Task: estimate the rSCAN result for cubic Ag1 Cd1 Cu1 Y1 (F-43m).
Answer: atomic volume 19.5 Å^3/atom

Task: estimate the r2SCAN meta-GGA result for monoclinic Fe2 S2 Se1 Te1 (Pm) (at 12 GPa).
Answer: atomic volume 15.1 Å^3/atom

Task: estimate the rVV10 result for triclinic C14H14N4O6 (P-1).
Answer: atomic volume 8.8 Å^3/atom
As measured, it has a volume of 9.58 Å³/atom (150 K, diffraction).

Q: What does GGA-PBEsol give for monoclinic As1 H1 Rb2 Si1 (P2_1/m)?
A: The atomic volume is 26.9 Å^3/atom.

Q: What does HSE06 hybrid DFT give for Sr3MoO6 (C2/m) (at 5 GPa)?
A: The atomic volume is 14.2 Å^3/atom.

Q: What does GGA-PBEsol give for Mg2Cu (Fm-3m)?
A: The atomic volume is 20.0 Å^3/atom.
In experiments on Mg2Cu (Fddd), the volume is 18.22 Å³/atom (diffraction).

Task: estimate the r2SCAN meta-GGA result for rhombohedral ordered Sn0.6Ge0.1Si0.3 (R3m) (under biaxial strain of -1.5% in the (0001) plane).
Answer: atomic volume 28.4 Å^3/atom

Q: What does PET-OMat-S (machine-learned potential) give for cubic Ag1 Fe4 Hf1 (F-43m)?
A: The atomic volume is 13.7 Å^3/atom.

Q: What does r2SCAN meta-GGA give for Pb2CoTeO6 (R-3) (+1.2% uniaxial strain along [0001])?
A: The atomic volume is 12.9 Å^3/atom.
In the lab, unstrained Pb2CoTeO6 (Fm-3m) shows a volume of 12.82 Å³/atom (diffraction).

Task: estimate the vdW-DF-cx result for tetragonal Cd1 Li2 Si1 Te4 (I-42m).
Answer: atomic volume 30.8 Å^3/atom

Q: What does OFR2 give for HfPo (P63/mmc)?
A: The atomic volume is 24.6 Å^3/atom.
Measurements on it find a volume of 23.95 Å³/atom (diffraction).

Q: What does PET-OMat-S (machine-learned potential) give for MoZn6 (Fm-3m)?
A: The atomic volume is 16.4 Å^3/atom.

Task: estimate the r2SCAN meta-GGA result for orthorhombic K2 O4 U1 (Cmmm).
Answer: atomic volume 21.3 Å^3/atom
In the lab, K2 O4 U1 (I4/mmm) shows a volume of 17.62 Å³/atom (diffraction).

Q: What does HSE06 hybrid DFT give for tetragonal Nb12 Ta2 Ti1 (I4/m)?
A: The atomic volume is 17.8 Å^3/atom.

Q: What does r²SCAN+rVV10 give for coronene (C24H12) (at 6 GPa) (remark: doubtful: the cell isn't fully relaxed)?
A: The atomic volume is 7.6 Å^3/atom.
Measurements on C24H12 (P21/c) at ambient pressure find a volume of 9.92 Å³/atom (diffraction).

Q: What does GGA-PBEsol give for In3AlP3As (Amm2)?
A: The atomic volume is 24.7 Å^3/atom.

Task: estimate the GGA-PBEsol result for orthorhombic Co1 Si1 Ti1 (Pnma) (under biaxial strain of -2.4% in the (001) plane).
Answer: atomic volume 12.3 Å^3/atom

Q: What does MS-PBEl give for tetragonal Ag6 Ge1 O8 S1 (I4_1/amd)?
A: The atomic volume is 14.3 Å^3/atom.
Experimentally, it has a volume of 14.42 Å³/atom (diffraction).

Task: estimate the MACE-MPA-0 (machine-learned potential) result for SrLa2SnO6 (R3) (-1% biaxial strain in the (0001) plane).
Answer: atomic volume 16.1 Å^3/atom

Q: What does r²SCAN+D3(BJ) give for orthorhombic N (Immm) (at 4.5 GPa)?
A: The atomic volume is 13.9 Å^3/atom.

Q: What does SevenNet-l3i5 (machine-learned potential) give for Zr2Pt6B (Fm-3m)?
A: The atomic volume is 15.9 Å^3/atom.

Task: estimate the r2SCAN meta-GGA result for rhombohedral Br1 Cl2 Rb1 (R-3m) (under biaxial strain of -1% in the (0001) plane).
Answer: atomic volume 30.0 Å^3/atom

Q: What does rVV10 give for triclinic C4 N5 Se3 (P-1) (under biaxial strain of -1% in the (001) plane)?
A: The atomic volume is 14.5 Å^3/atom.

Q: What does HSE06+D3(BJ) give for triclinic C14H16Ag2N6O8 (P-1) (at 4 GPa)?
A: The atomic volume is 8.6 Å^3/atom.
In the lab, C14H16Ag2N6O8 (P-1) at ambient pressure shows a volume of 10.18 Å³/atom (153 K, diffraction).

Task: estimate the GGA-PBEsol result for cubic Fe2 Sn1 Zr1 (Fm-3m).
Answer: atomic volume 14.6 Å^3/atom

Q: What does HSE06 hybrid DFT give for orthorhombic Ga6 Mn1 Ni5 (Immm) (under biaxial strain of +1% in the (001) plane) (remark: not the ground state; doubtful: it relaxed to a cell whose proportions differ from the given one's by over 8%)?
A: The atomic volume is 12.7 Å^3/atom.

Q: What does r2SCAN meta-GGA give for cubic Ga1 Mn4 Nb4 Ni4 Zn3 (P-43m)?
A: The atomic volume is 13.0 Å^3/atom.

Q: What does r2SCAN meta-GGA give for cubic H6 Mg2 Ru1 (Fm-3m) (uniaxially strained by -1% along [111])?
A: The atomic volume is 7.9 Å^3/atom.

Task: estimate the GGA-PBEsol result for tetragonal Al4 Cu4 Hf1 Pd4 Ti2 Zr1 (I-42m).
Answer: atomic volume 14.7 Å^3/atom

Task: estimate the r2SCAN meta-GGA result for triclinic Ag1 Bi1 S1 (P1) (at 8 GPa).
Answer: atomic volume 21.0 Å^3/atom

Q: What does PBEsol+D3(BJ) give for tetragonal Be1 Mg4 Se5 (I-4)?
A: The atomic volume is 23.3 Å^3/atom.

Q: What does rVV10 give for C4H12Br4CuN2 (C2/c) (at 12 GPa)?
A: The atomic volume is 9.0 Å^3/atom.